DFT results

Formula, Symmetry, Case, experiment, Method, Remark, Result
LiO (lithium oxide), P-62m, +3% uniaxial strain parallel to [1-100], -, HSE06+BSE, -, electron–hole binding energy of the lowest direct excitonic state 3.274 eV
MgCaO2 (magnesium calcium oxide), R-3m, in the unit cell of MgCdO2, -, HSE06+BSE, -, electron–hole binding energy of the lowest direct excitonic state 0.698 eV; energy of the lowest optically active exciton 5.893 eV; refractive index at 589 nm including excitonic effects 1.894
AlB5N6, P3m1, (0001)-plane biaxial strain: +0.75%, -, HSE06+BSE, -, electron–hole binding energy of the lowest direct excitonic state 0.766 eV; energy of the lowest optically active exciton 5.661 eV; refractive index at 589 nm including excitonic effects 2.147
NaTaF6 (sodium tantalum fluoride), P42/mcm, -, -, G0W0+BSE, -, electron–hole binding energy of the lowest direct excitonic state 3.942 eV; energy of the lowest optically active exciton 7.868 eV; refractive index at 589 nm including excitonic effects 1.438
LuAsO4, I41/amd, at 6 GPa, -, HSE06+BSE, doubtful, electron–hole binding energy of the lowest direct excitonic state 0.689 eV; refractive index at 589 nm including excitonic effects 1.925
SeO2, Pmc21, -, SeO2 (P42/mbc): refractive index 1.76 (at 589 nm), HSE06+BSE, -, electron–hole binding energy of the lowest direct excitonic state 1.274 eV; energy of the lowest optically active exciton 4.241 eV; refractive index at 589 nm including excitonic effects 2.135
CsSnSbBr6, P312, -, -, HSE06+BSE, -, electron–hole binding energy of the lowest direct excitonic state 1.021 eV; energy of the lowest optically active exciton 2.567 eV
Ca2SeTe, R3m, -, -, HSE06+BSE, -, electron–hole binding energy of the lowest direct excitonic state 0.592 eV; refractive index at 589 nm including excitonic effects 2.422
NaN3 (sodium nitride), I4/mcm, -, NaN3 (R-3m): refractive index 1.52 (along c), HSE06+BSE, -, electron–hole binding energy of the lowest direct excitonic state 2.256 eV; refractive index at 589 nm including excitonic effects 1.876
GeGa2O4, Ama2, -, -, HSE06+BSE, -, electron–hole binding energy of the lowest direct excitonic state 0.692 eV; energy of the lowest optically active exciton 4.063 eV; refractive index at 589 nm including excitonic effects 2.091
YNbO4, P2/c, +2.4% uniaxial strain along [100], -, HSE06+BSE, -, electron–hole binding energy of the lowest direct excitonic state 1.101 eV; energy of the lowest optically active exciton 4.835 eV; refractive index at 589 nm including excitonic effects 2.237
LiAuO2 (lithium gold oxide), Cmcm, -, -, HSE06+BSE, -, electron–hole binding energy of the lowest direct excitonic state 1.189 eV
AsF4, P1, at 4.5 GPa, -, G0W0+BSE, -, electron–hole binding energy of the lowest direct excitonic state 2.843 eV; energy of the lowest optically active exciton 6.280 eV; refractive index at 589 nm including excitonic effects 1.610
ZnCN2, R-3m, -, -, HSE06+BSE, -, electron–hole binding energy of the lowest direct excitonic state 0.446 eV; refractive index at 589 nm including excitonic effects 2.247
Ba3SrTa2O9, P-3m1, -, -, HSE06+BSE, -, electron–hole binding energy of the lowest direct excitonic state 0.748 eV; energy of the lowest optically active exciton 4.569 eV; refractive index at 589 nm including excitonic effects 2.144
scheelite-type BaWO4, I41/a, -, refractive index 1.84, HSE06+BSE, -, electron–hole binding energy of the lowest direct excitonic state 2.055 eV; energy of the lowest optically active exciton 4.655 eV; refractive index at 589 nm including excitonic effects 1.924